1. orthorhombic WIn2SbO8 (space group Cmmm): hybrid DFT (HSE06) (remark: without LO-TO splitting) highest zone-center phonon frequency 822 cm-1
2. Sn2CSi5 (space group P-42m): HISS (remark: without LO-TO splitting) highest zone-center phonon frequency 595 cm-1
3. Sc6Sn2C (space group Fm-3m): DFT-PBEsol (remark: without LO-TO splitting) highest zone-center phonon frequency 525 cm-1
4. orthorhombic Mn6GaSn2Si3 (space group Cmmm), at 16 GPa: MACE-MPA-0 (machine-learned potential) (remark: doubtful: it relaxed to a cell whose proportions differ from the given one's by over 8%; without LO-TO splitting) highest zone-center phonon frequency 365 cm-1
5. rhombohedral ordered HgSe0.75Te0.25 (space group R3m), lattice parameters set to Cd4Se3Te values: DFT (r2SCAN) (remark: without LO-TO splitting) highest zone-center phonon frequency 177 cm-1
6. orthorhombic Lu2Mn3NiGe4 (space group C222): DFT-PBEsol (remark: without LO-TO splitting) highest zone-center phonon frequency 331 cm-1
7. CdSiTeO6 (space group P312): DFT-PBEsol (remark: without LO-TO splitting) highest zone-center phonon frequency 719 cm-1
8. cubic PbTiF6 (space group Fm-3m), [001] axis strained uniaxially by -1.5%: DFT (r2SCAN) (remark: without LO-TO splitting) highest zone-center phonon frequency 642 cm-1
9. trigonal nickel diselenide (space group P-3m1), +2.4% isotropic strain within the (0001) plane: HSE06+D3(BJ) (remark: without LO-TO splitting) highest zone-center phonon frequency 287 cm-1
10. trigonal Sn3S2Se2Te2 (space group P3m1): rVV10 (remark: without LO-TO splitting) highest zone-center phonon frequency 266 cm-1
11. rhombohedral ordered BaGa0.5Al0.5 (space group R3m), +4.5% isotropic strain within the (0001) plane: DFT (r2SCAN) (remark: without LO-TO splitting) highest zone-center phonon frequency 251 cm-1
12. rock salt cadmium sulfide (space group Fm-3m), (110)-plane biaxial strain: +1%, cell clamped out of plane: HISS (remark: without LO-TO splitting) highest zone-center phonon frequency 118 cm-1; vs experimental value: CdS (F-43m): highest zone-centre phonon 246 cm⁻¹ (film, 4.1 nm, 100 K, in situ resonant Raman)
13. orthorhombic EuMnSbF (space group Pmmn), at 3 GPa: PET-OMat-S (machine-learned potential) (remark: without LO-TO splitting) highest zone-center phonon frequency 282 cm-1
14. tetragonal K2CdSiTe4 (space group I-42m), +1.2% [110]/[001] shear strain: DFT (r2SCAN) (remark: without LO-TO splitting) highest zone-center phonon frequency 342 cm-1
15. monoclinic Na2MgHfTe4 (space group P2/m): DFT-PBEsol (remark: without LO-TO splitting) highest zone-center phonon frequency 227 cm-1
16. rhombohedral Ag3NbS3Se (space group R3m): DFT-PBEsol (remark: without LO-TO splitting) highest zone-center phonon frequency 386 cm-1
17. trigonal Sr3Ag2Cu2P4 (space group P-3m1): DFT (r2SCAN) (remark: without LO-TO splitting) highest zone-center phonon frequency 324 cm-1
18. orthorhombic CaB2C2 (space group Pnnm): DFT-PBEsol (remark: without LO-TO splitting) highest zone-center phonon frequency 1103 cm-1
19. tetragonal ordered BeS0.5Te0.5 (space group I-42d): PET-OMat-S (machine-learned potential) (remark: without LO-TO splitting) highest zone-center phonon frequency 581 cm-1
20. Ti3Fe (space group Immm): DFT-PBEsol (remark: without LO-TO splitting) highest zone-center phonon frequency 297 cm-1
21. tetragonal Sr2PtZnN (space group P4/mmm): hybrid DFT (HSE06) (remark: without LO-TO splitting) highest zone-center phonon frequency 749 cm-1
22. monoclinic zirconium trisulfide (space group P21/m), [100] axis strained uniaxially by -1%: HSE06+D3 (remark: without LO-TO splitting) highest zone-center phonon frequency 559 cm-1; vs experimental value: unstrained ZrS3 (ZrSe3 type, P21/m): highest zone-centre phonon 530 cm⁻¹ (Ag mode, S-S pair stretch, Raman)
23. triclinic Lu3AuO6 (space group P-1), lattice parameters set to Lu3CuO6 values: DFT-PBEsol (remark: without LO-TO splitting) highest zone-center phonon frequency 694 cm-1
24. trigonal Mg2SeCl2 (space group P-3m1): r²SCAN+D3(BJ) (remark: without LO-TO splitting) highest zone-center phonon frequency 370 cm-1